Calculated properties

Mg2Hg3S4Se (Imm2) | PBEsol | cell volume per atom 24.9 Å3/atom
Ga2Y (Cmcm) | PBEsol | cell volume per atom 20.6 Å3/atom; vs experimental value: Ga2Y (P6/mmm): volume 21.05 Å³/atom (diffraction)
Be3ZnTe3S (R3m), Cm order with 50% unlike pairs | PET-OMAD-S+D3(BJ) (machine-learned potential) | cell volume per atom 20.6 Å3/atom
Fe3Cu3Co2 (Pm) | r2SCAN | cell volume per atom 11.5 Å3/atom
β-manganese pyrovanadate, biaxial ε_∥ = -0.8%, (001) plane | GAM | cell volume per atom 13.4 Å3/atom; vs experimental value: unstrained Mn2V2O7 (C2/m): volume 12.85 Å³/atom (diffraction)
PtNi (P2/m), uniaxially strained by +3% along [001] | MACE-MPA-0 (machine-learned potential) | cell volume per atom 13.6 Å3/atom
Cd2Hg3S3Se2 (Imm2) | PET-OMAD-S (machine-learned potential) | cell volume per atom 26.4 Å3/atom
Al2Cu2IrMo (Fmm2) | PBEsol | cell volume per atom 13.7 Å3/atom